Computed values

NbTiFe (Imma) | optB88-vdW | calculated band gap: 0.0 eV
Zr2TiGa (P4/mmm) | WC | calculated band gap: 0.0 eV
orthorhombic CuGeO3 (Pmma), biaxial ε∥ = +0.5%, (001) plane | MGGAC (remark: not the ground state) | calculated band gap: 1.5 eV [experiment: unstrained CuGeO3 (orthorhombic chain germanate, Pmma): band gap = 3.5 eV (optical absorption)]
Mg2Cd5STe6 (R3m) | DFT-PBEsol | calculated band gap: 0.4 eV
Al3PAs2 (Pmm2), with the lattice vectors of Ga3PAs2 | SCAN0 | calculated band gap: 2.7 eV
As2SSe2 (R-3m), biaxial ε∥ = -1.5%, (0001) plane | r2SCAN+D3(BJ) | calculated band gap: 0.7 eV [experiment: unstrained As2SSe2 (amorphous): optical gap = 1.62 eV (298 K, glass; edge at 15% transmission, 0.178 cm thick (absorption about 8 cm-1), optical transmission)]
Nb2Co (I4/mcm), biaxial ε∥ = -1.5%, (110) plane | r2SCAN+rVV10 | calculated band gap: 0.0 eV
BaGeAs2O8 (C2/m), biaxial ε∥ = -1%, (001) plane | evGW@r2SCAN | calculated band gap: 7.0 eV
AgAlO2 (I-42d) | BLYP | calculated band gap: 0.8 eV [experiment: AgAlO2 (β, cristobalite type): band gap = 2.95 eV]
h-BN, under +4.5% shear between [0001] and [1-100] | MS2 | calculated band gap: 4.6 eV [experiment: unstrained BN (hexagonal, P63/mmc): band gap = 6.4 eV (approximate)]
BaGeTeO6 (P-6c2) | evGW0@r2SCAN | calculated band gap: 6.0 eV
BaBi2Al2O7 (R32), biaxial ε∥ = -0.75%, (0001) plane | DFT-r2SCAN | calculated band gap: 3.8 eV
AgPdSn (Amm2) | DFT-HSE06 | calculated band gap: 0.0 eV
SrNiF6 (R-3) | evGW0@r2SCAN | calculated band gap: 6.4 eV
Ba2Cu (I4/mmm), with the lattice vectors of Ba2Ag | HISS | calculated band gap: 0.0 eV
In5AlSb4As2 (P3m1) | r2SCAN+D3(BJ) | calculated band gap: 0.0 eV
Hf4SnS6Se4 (P3m1) | HSEsol | calculated band gap: 1.2 eV
Lu2S2Se (Immm) | optB88-vdW | calculated band gap: 1.7 eV
IrGe2 (P6/mmm) | DFT-r2SCAN | calculated band gap: 0.0 eV
TaNbRu (Fmmm) | DFT-HSE06 | calculated band gap: 0.0 eV
Cs5AuO2Se (P4/mmm) | DD-r2SCANH | calculated band gap: 3.5 eV
Li2YAlO4 (I-42m), with the lattice vectors of Li2LaAlO4 | GW (G0W0 from PBEsol) | calculated band gap: 6.4 eV
Zr2SnPtSe8 (P3m1), +3% biaxial strain in the (0001) plane, other dimensions held | HSE06+D3(BJ) | calculated band gap: 0.3 eV
BeZnSe2 (R3m) | DFT (LDA) | calculated band gap: 2.2 eV
ScGe (Cmcm), under +3% shear between [001] and [100] | DFT-HSE06 | calculated band gap: 0.0 eV
Ga7Sb5As2 (R3m) | PBE0+SOC | calculated band gap: 0.5 eV
Li3SbS4 (I-42m) | TPSSh | calculated band gap: 3.1 eV
TiMnTe4 (P-3m1), at 2 GPa | r2SCAN+rVV10 | calculated band gap: 0.0 eV
Lu3Ru2In (P4/mmm) | HISS | calculated band gap: 0.0 eV
PbB2HfS6 (R-3) | DFT (LDA) | calculated band gap: 1.0 eV
ordered Mg0.5Zn0.5Se (R3m), external pressure of 3 GPa | DFT-HSE06 | calculated band gap: 3.0 eV
Sr3PbS4 (Pmmm), on the lattice of Sr3PbSe4 | r2SCAN+rVV10 | calculated band gap: 2.5 eV